C4H4N2S2 (P21/c): theory against experiment

Volume
- calculated, r²SCAN+rVV10: 12.06 Å³/atom
- experiment: 12.24 Å³/atom (100 K, diffraction)